YAgOSe (R3m) (at 12 GPa) was studied in GGA-PBE, where its volume per atom equals 16.8 A^3/atom.

Within GGA-PBE, Co2Ag2Al3 (Cm) (+2% uniaxial strain along [001]) is found to have a volume per atom of 14.8 A^3/atom.

cobalt nickel silicide (CoNi<sub>3</sub>Si<sub>8</sub>) (Cmmm, #65) ([010] axis strained uniaxially by +0.8%) was studied in GGA-PBEsol, where its volume per atom equals 12.8 A^3/atom.

Within PBE+D3(BJ), 3R-WS<sub>2</sub> (R3m, #160) ((0001)-plane biaxial strain: -1.2%) is found to have a volume per atom of 17.1 A^3/atom. As measured, unstrained WS2 (R3m) has a volume of 17.74 Å³/atom (diffraction).

Within GGA-PBEsol, Ba2In2O5 (Ima2) (-1.5% uniaxial strain along [100]) is found to have a volume per atom of 16.8 A^3/atom. In the lab, unstrained Ba2In2O5 (Ima2) shows a volume of 16.97 Å³/atom (diffraction).

CsPbI2Br (Pmmm) (started as Pmmm) was studied in LDA, where its volume per atom equals 41.5 A^3/atom. Measurements on CsPbI2Br (P21/m) find a volume of 48.16 Å³/atom (295 K, diffraction).

Dy2Co3NiGe4 (P-4m2) was studied in GGA-PBE, where its volume per atom equals 15.9 A^3/atom.

GeSi2N4 (P21/m) (-2% biaxial strain in the (001) plane) was studied in PET-OMAD-S (machine-learned potential), where its volume per atom equals 10.8 A^3/atom.

orthorhombic Ba2HgGeO5 (Pmm2) was studied in GGA-PBE, where its volume per atom equals 17.7 A^3/atom.

ZnSnSe2 (Imma) was studied in rev-vdW-DF2, where its volume per atom equals 26.9 A^3/atom.

Within MACE-MPA-0 (machine-learned potential), intermetallic FePtPdNi (Pmmm, #47) ((001)-plane biaxial strain: +2%) is found to have a volume per atom of 13.9 A^3/atom.

Within PET-OMAD-S (machine-learned potential), ordered Sn<sub>0.5</sub>Ge<sub>0.5</sub>O<sub>2</sub> (Pmn2<sub>1</sub>, #31) ([100] axis strained uniaxially by -2%) is found to have a volume per atom of 10.7 A^3/atom.

MgZnO2 (Cm) was studied in MACE-MPA-0 (machine-learned potential), where its volume per atom equals 12.2 A^3/atom.

Within LDA, ordered InP<sub>0.25</sub>As<sub>0.75</sub> (Fmm2, #42) is found to have a volume per atom of 26.5 A^3/atom.

Within MACE-MPA-0 (machine-learned potential), Ba2Sn (Pnma) (+3% uniaxial strain along [001]) is found to have a volume per atom of 43.8 A^3/atom.

ordered Mg<sub>0.25</sub>Zn<sub>0.75</sub>O (Cm, #8) was studied in rigid-ion Morse (force field), where its volume per atom equals 11.7 A^3/atom.

Within PET-OMat-S (machine-learned potential), Sn2CGe (P-4m2) (at 6 GPa) is found to have a volume per atom of 21.0 A^3/atom.

tantalum tungsten carbide (Ta<sub>3</sub>W<sub>2</sub>C<sub>5</sub>) (C2/m, #12) ((001)-plane biaxial strain: -1.5%) was studied in GGA-PBEsol, where its volume per atom equals 10.5 A^3/atom.

ordered PbS<sub>0.25</sub>Se<sub>0.75</sub> (Imma, #74) was studied in SevenNet-l3i5 (machine-learned potential), where its volume per atom equals 29.3 A^3/atom.

Within PET-OMat-S (machine-learned potential), hexagonal WO3 (P6/mmm) is found to have a volume per atom of 15.7 A^3/atom. Experiment gives it a volume of 14.99 Å³/atom (diffraction).

Within PET-OMat-S (machine-learned potential), MnVO4 (Cmmm) is found to have a volume per atom of 10.0 A^3/atom.

yttrium gallium aluminum nitride (YGaAl<sub>2</sub>N<sub>4</sub>) (P-42m, #111) ([001] axis strained uniaxially by -1%) was studied in PET-OMAD-S (machine-learned potential), where its volume per atom equals 12.4 A^3/atom.

Within GGA-PBE, indium gallium aluminum nitride (InGa<sub>2</sub>Al<sub>3</sub>N<sub>6</sub>) (P3m1, #156) is found to have a volume per atom of 11.9 A^3/atom.

Pr2CuS4 (I4/mmm) was studied in GGA-PBEsol, where its volume per atom equals 20.1 A^3/atom.

In<sub>4</sub>N<sub>3</sub>As (Amm2, #38) ((010)-plane biaxial strain: -2%) was studied in PET-OMAD-S (machine-learned potential), where its volume per atom equals 17.9 A^3/atom.

Within LDA, CrSiTe<sub>3</sub> (R-3, #148) is found to have a volume per atom of 26.3 A^3/atom.

intermetallic AgSn<sub>3</sub> (Cmmm, #65) was studied in r²SCAN, where its volume per atom equals 24.7 A^3/atom.

strontium iron copper oxide (Sr<sub>2</sub>FeCuO<sub>6</sub>) (Fm-3m, #225) was studied in GGA-PBEsol, where its volume per atom equals 11.0 A^3/atom.

BaSnO3 (R-3) was studied in GGA-PBEsol, where its volume per atom equals 16.2 A^3/atom. When BaSnO3 (Pm-3m) is measured, the volume is 13.87 Å³/atom (diffraction).

potassium zirconium tungsten oxide (K<sub>2</sub>ZrWO<sub>6</sub>) (P4/mmm, #123) (12 GPa) was studied in GGA-PBE, where its volume per atom equals 12.7 A^3/atom.

titanium vanadium carbide (TiVC<sub>2</sub>) (R-3m, #166) was studied in LAK, where its volume per atom equals 9.7 A^3/atom.

Within GGA-PBEsol, cesium potassium indium iodide (Cs<sub>2</sub>KInI<sub>6</sub>) (Fm-3m, #225) ((001)-plane biaxial strain: +2.4%) is found to have a volume per atom of 48.8 A^3/atom.